orthorhombic AsTaO4 [Cmmm, No. 65]
functional: DFT-PBEsol
volume: 12.0 Å³/atom

rhombohedral Ru4Ge3C [R3, No. 146], uniaxial strain ∥ [0001]: +1%
functional: revTPSS
volume: 13.3 Å³/atom

CaSrHf2O6 [P4/mmm], at 5 GPa
functional: optB88-vdW
volume: 13.3 Å³/atom

monoclinic SiGe5N8 [Pm, No. 6], biaxial ε_∥ = +2%, (001) plane
functional: DFT-PBE
volume: 12.8 Å³/atom

orthorhombic Ta2O5 [Cmmm, No. 65], uniaxial strain ∥ [010]: +0.8%
functional: DFT-PBEsol
volume: 13.9 Å³/atom
expt.: unstrained Ta2O5 (Pmmm): volume = 12.73 Å³/atom (diffraction)

CdCuO2 [P3m1], +0.8% uniaxial strain along [0001]
functional: DFT (LDA)
remark: doubtful
volume: 12.9 Å³/atom

GeSi2N4 [P21/m], +0.8% biaxial strain in the (001) plane
functional: GFN1-xTB (tight binding)
volume: 11.9 Å³/atom

NiAs-type BiPt [P6_3/mmc, No. 194]
functional: DFT-PBEsol
volume: 23.0 Å³/atom
expt.: volume = 22.13 Å³/atom (diffraction)

tetragonal LiPd2Sn2 [P4/nmm, No. 129]
functional: DFT-PBEsol
volume: 21.1 Å³/atom

cubic Ag3SbTe4 [Pm-3m, No. 221]
functional: DFT-PBEsol
volume: 25.3 Å³/atom

monoclinic ScCu3In2O6 [C2/m, No. 12], biaxial ε_∥ = +1.2%, (001) plane
functional: DFT-PBEsol
volume: 13.6 Å³/atom

rhombohedral AlIn3O6 [R3, No. 146], biaxial ε_∥ = -2.4%, (11-20) plane
functional: DFT-PBE
volume: 11.6 Å³/atom

trigonal Co2NiSi6 [P-3m1, No. 164], biaxial ε_∥ = -1.5%, (0001) plane
functional: PET-OMAD-S (machine-learned potential)
volume: 12.4 Å³/atom

monoclinic Cu2In2S3Se [C2, No. 5]
functional: DFT-PBEsol
volume: 21.6 Å³/atom

orthorhombic InGaAlAs3 [Pmm2, No. 25], uniaxial strain ∥ [001]: -0.75%
functional: DFT-PBEsol
volume: 24.5 Å³/atom

tetragonal TaMoCo6 [P4/mmm, No. 123]
functional: SevenNet-0 (machine-learned potential)
volume: 11.9 Å³/atom

orthorhombic Zr3TiO8 [Pmm2, No. 25]
functional: DFT (LDA)
volume: 10.5 Å³/atom

ZrTiV2Co4Si4 [Pm], -1% biaxial strain in the (001) plane
functional: PET-OMat-S (machine-learned potential)
volume: 12.9 Å³/atom

tetragonal WMo [P4/mmm, No. 123]
functional: EAM (force field)
volume: 15.8 Å³/atom

1T-TiSe2, biaxial ε_∥ = +1%, (0001) plane
functional: PBE+D3(BJ)
volume: 20.8 Å³/atom
expt.: unstrained TiSe2 (P-3m1): volume = 21.60 Å³/atom (diffraction)

PdNiGe2 [Pmn21], -3.6% biaxial strain in the (001) plane
functional: PET-OMat-S (machine-learned potential)
volume: 14.9 Å³/atom

wurtzite SiGe [P6_3mc, No. 186]
functional: GFN1-xTB (tight binding)
volume: 23.2 Å³/atom

beta-MoGe2 [I4/mmm, No. 139], under an applied pressure of 3 GPa
functional: DFT-PBE
volume: 15.3 Å³/atom
expt.: MoGe2 (Pnma) at ambient pressure: volume = 15.65 Å³/atom (diffraction)

rock-salt GeSe
functional: DFT-PBE
volume: 22.6 Å³/atom
expt.: GeSe (Pnma): volume = 22.91 Å³/atom (diffraction)